DFT results

With rigid-ion Morse (force field), we obtain for Mg5ZnO6 in C2/m an average volume per atom of 9.4 Å3/atom.
With PBE, we obtain for FeB-type MnB (+2% uniaxial deformation along [100]) an average volume per atom of 8.4 Å3/atom. Measurements on unstrained MnB (Pnma) find a volume of 8.59 Å³/atom (300 K, diffraction).
With r²SCAN+D3(BJ), we obtain for MgSn$_2$ZnO$_4$ in P4/nmm an average volume per atom of 14.4 Å3/atom.
Calculations on SnGeO$_4$ in C2/m with r2SCAN yield an average volume per atom of 20.3 Å3/atom.
Calculations on GeSi9 in I-4m2 (-0.8% uniaxial strain along [100]) with GFN1-xTB (tight binding) yield an average volume per atom of 22.1 Å3/atom.
Calculations on Cr$_2$CoAl in F$\bar{4}$3m with PBE (remark: doubtful) yield an average volume per atom of 11.7 Å3/atom.
With PBE, we obtain for GaPbO$_2$ in P6$_3$/mmc an average volume per atom of 20.3 Å3/atom.
With PBE, we obtain for PbAl$_2$SnO$_6$ in Imm2 an average volume per atom of 11.0 Å3/atom.
With PBE+D3(BJ), we obtain for InB$_7$P$_8$ in Pmm2 an average volume per atom of 16.4 Å3/atom.
With MACE-MPA-0 (machine-learned potential), we obtain for HfTi3Se5O3 in Pmm2 (at 9 GPa) an average volume per atom of 17.6 Å3/atom.
Calculations on Mn$_2$MgB$_2$ in Cmmm with PBE yield an average volume per atom of 10.0 Å3/atom.
With MACE-MPA-0 (machine-learned potential), we obtain for PbTi2SnSe6 in P4/mmm an average volume per atom of 24.4 Å3/atom.
With PBEsol, we obtain for Sn$_2$SSe$_3$ in C2 an average volume per atom of 29.6 Å3/atom.
Calculations on Ti$_2$TaNbRu$_4$ in P4/mmm (-1% uniaxial deformation along [110]) with r2SCAN yield an average volume per atom of 15.1 Å3/atom.
Calculations on ScAuGe in P6$_3$mc with TPSS yield an average volume per atom of 18.6 Å3/atom. In experiments on ScAuGe (P63mc), the volume is 18.34 Å³/atom (diffraction).
Calculations on Hf$_2$TiVO$_8$ in Cm (-0.75% uniaxial deformation along [001]) with PBEsol yield an average volume per atom of 13.1 Å3/atom.